Simulation summary

Crystal; Symmetry; System; Method; Result; observed
Nb₆GaSn; Pm3̄; -; AM05; atomic volume 17.6 A^3/atom; -
Bi₃SbSeTe₅; R3m; -; LDA; atomic volume 31.4 A^3/atom; -
HfTaSnS₆; Cm; at the lattice parameters of HfVSnS₆; HSE06+D3(BJ); electronic DOS in a window of about ±0.2 eV centered on the Fermi energy 0.146 states/eV per atom; -
orthorhombic Cu₂GeSe₃; -; uniaxial strain ε = +2.25% along [010]; r²SCAN; atomic volume 21.8 A^3/atom; unstrained Cu2GeSe3 (Cc): volume 21.48 Å³/atom (293 K, diffraction)